DFT results

When beta′-NbRu is calculated with PBE+SOC, the density of states within about 0.2 eV of the Fermi level is 1.238 states/eV per atom, the mean Fermi velocity is 4.391 10⁵ m/s and the energy relative to the CsCl type structure is -26.16 meV/atom.
We ran PBEsol on Pb4C3Ge in Amm2 and found that its density of states within about 0.2 eV of the Fermi level is 0.188 states/eV per atom.
When La2Sb in I4/mmm (ε_biax = -2% in the (001) plane) is calculated with BLYP, the density of states within about 0.2 eV of the Fermi level is 1.381 states/eV per atom.
When Ti2CCl2 MXene is calculated with LDA, the density of states within about 0.2 eV of the Fermi level is 0.326 states/eV per atom.
We ran LDA on PdNiTe2Se2 in P2/m and found that its density of states within about 0.2 eV of the Fermi level is 0.484 states/eV per atom.
We ran SCAN on ZrMoTe4 in P-6m2 and found that its density of states within about 0.2 eV of the Fermi level is 0.230 states/eV per atom.
When Co4PtGe in P-6m2 is calculated with r2SCAN, the density of states within about 0.2 eV of the Fermi level is 0.985 states/eV per atom, the spin polarisation near the Fermi level is -66.43 % and the largest spin moment on one atom is 1.990 μB.
We ran PBEsol on TiHfCN in R-3m (+2% uniaxial strain along [11-20]) and found that its density of states within about 0.2 eV of the Fermi level is 0.320 states/eV per atom, its energy relative to the unstrained cell is 5.895 meV/atom and its uniaxial stress, positive in tension is 8.704 GPa.
When NbWMo2 in P2/m (ε_biax = +1% in the (001) plane) is calculated with WC, the density of states within about 0.2 eV of the Fermi level is 0.475 states/eV per atom and the mean Fermi velocity is 7.053 10⁵ m/s.
We ran PBE on AgAuCd2Bi2 in R3m (ε_biax = +0.5% in the (0001) plane) and found that its density of states within about 0.2 eV of the Fermi level is 0.365 states/eV per atom, its energy relative to the unstrained cell is 0.186 meV/atom and its mean in-plane stress, positive in tension is 0.298 GPa.
When B2 AuZn in Pm-3m is calculated with MS2, the density of states within about 0.2 eV of the Fermi level is 0.231 states/eV per atom and the mean Fermi velocity is 15.28 10⁵ m/s.
We ran PBEsol on HfAl in P4/mmm (lattice parameters set to TiAl values) and found that its density of states within about 0.2 eV of the Fermi level is 0.683 states/eV per atom, its mean Fermi velocity is 5.665 10⁵ m/s, its shear modulus (Hill average) is 87.49 GPa, its Young's modulus (Hill average) is 228.8 GPa, its elastic constant C11 is 314.2 GPa and its elastic constant C12 is 135.6 GPa.
We ran PBE on ordered Hf0.5Zr0.5Se2 in R-3m (ε_biax = -1.5% in the (0001) plane) and found that its density of states within about 0.2 eV of the Fermi level is 0.370 states/eV per atom.
We ran LDA on Ga2PBi in R3m (uniaxially strained by -1% along [0001]) and found that its density of states within about 0.2 eV of the Fermi level is 0.119 states/eV per atom, its energy relative to the unstrained cell is 0.735 meV/atom and its uniaxial stress, positive in tension is -1.038 GPa.
When SnGeS2Te2 in Pm (pressure: 6 GPa) is calculated with PBE+D3, the density of states within about 0.2 eV of the Fermi level is 0.418 states/eV per atom.
We ran PBEsol on Nb3Au in Pm-3n (uniaxially strained by -3% along [111]) (remark: doubtful: the average over energy may be far from the value at the Fermi level itself, and can even change the other way) and found that its density of states within about 0.2 eV of the Fermi level is 1.340 states/eV per atom.
We ran PBEsol on MnPtNi6 in Fm-3m ([001] axis strained by +1.5%, remaining dimensions unchanged) and found that its density of states within about 0.2 eV of the Fermi level is 1.228 states/eV per atom, its largest spin moment on one atom is 3.460 μB, its energy relative to the unstrained cell is 2.271 meV/atom and its uniaxial stress, positive in tension is 4.366 GPa.
When LaScN2 in P4/mmm is calculated with LDA (remark: doubtful), the density of states within about 0.2 eV of the Fermi level is 0.170 states/eV per atom.
When NbSnSe2Te2 in P2/m (-1.5% biaxial strain in the (001) plane) is calculated with LDA, the density of states within about 0.2 eV of the Fermi level is 0.439 states/eV per atom.
We ran rev-vdW-DF2 on AgFeH4 in Cmmm and found that its density of states within about 0.2 eV of the Fermi level is 0.518 states/eV per atom, its spin polarisation near the Fermi level is -71.30 % and its largest spin moment on one atom is 1.840 μB.
We ran PBE on a two-dimensional structure of MoReS4 (+1% equibiaxial in-plane strain) and found that its density of states within about 0.2 eV of the Fermi level is 0.588 states/eV per atom, its energy relative to the unstrained cell is 1.690 meV/atom and its mean in-plane stress, positive in tension is 0.809 N/m.
We ran revPBE on NbWGe2Si2 in Cm (ε_biax = +1% in the (001) plane) and found that its density of states within about 0.2 eV of the Fermi level is 0.266 states/eV per atom.
When TiMo3N4 in P2/m (ε_biax = -1.6% in the (100) plane) is calculated with PBEsol, the density of states within about 0.2 eV of the Fermi level is 0.411 states/eV per atom, the energy relative to the unstrained cell is 12.28 meV/atom and the mean in-plane stress, positive in tension is -12.71 GPa.
When ScMn2Sb2 in P-3m1 (+2.4% biaxial strain in the (0001) plane) is calculated with PBEsol, the density of states within about 0.2 eV of the Fermi level is 0.789 states/eV per atom, the largest spin moment on one atom is 3.322 μB, the energy relative to the unstrained cell is 8.000 meV/atom and the mean in-plane stress, positive in tension is 2.665 GPa.
We ran PBEsol on Ti5C2N3 in I4/mmm (+0.5% biaxial strain in the (110) plane) and found that its density of states within about 0.2 eV of the Fermi level is 0.336 states/eV per atom, its energy relative to the unstrained cell is 0.957 meV/atom and its mean in-plane stress, positive in tension is 3.303 GPa.
We ran PBE on body-centered cubic tantalum (pressure: 10 GPa) and found that its density of states within about 0.2 eV of the Fermi level is 1.285 states/eV per atom, its mean Fermi velocity is 6.231 10⁵ m/s, its Drude plasma energy (mean over directions) is 9.206 eV and its resistivity times mean free path, ρλ (mean over directions) is 4.079 10⁻¹⁶ Ω m². When Ta (Im-3m) at ambient pressure is measured, the plasma energy is 7.2 eV (295 K, Drude fit).
We ran revPBE on Ga3AsSb2 in P3m1 and found that its density of states within about 0.2 eV of the Fermi level is 0.034 states/eV per atom.
When FeCo3 in Cmmm is calculated with revTPSS, the density of states within about 0.2 eV of the Fermi level is 0.879 states/eV per atom, the mean Fermi velocity is 3.357 10⁵ m/s, the spin polarisation near the Fermi level is -65.21 % and the largest spin moment on one atom is 2.502 μB.
We ran r2SCAN on ordered Si0.5Sn0.5 in P3m1 (+3% biaxial strain in (0001), no Poisson relaxation) and found that its density of states within about 0.2 eV of the Fermi level is 0.115 states/eV per atom.
We ran PBE on AgIn in P-6m2 (ε_biax = +1% in the (11-20) plane) and found that its density of states within about 0.2 eV of the Fermi level is 0.301 states/eV per atom, its mean Fermi velocity is 11.47 10⁵ m/s and its mean in-plane stress, positive in tension is -0.049 GPa.
When NbVN2 in Pmm2 (+1.6% biaxial strain in the (001) plane) is calculated with WC, the density of states within about 0.2 eV of the Fermi level is 0.131 states/eV per atom.
We ran revPBE on Ti2TaVSi4 in Pmm2 and found that its density of states within about 0.2 eV of the Fermi level is 0.611 states/eV per atom.